Compound & Symmetry & System & lab value & Method & Atomic volume [Å3/atom] \\
\hline
open-framework Si (Si24) & Cmcm & (010) plane strained biaxially by -0.5% & unstrained Si (Fd-3m): volume 20.02 Å³/atom (300 K, diffraction) & GFN1-xTB (tight binding) & 23.6 \\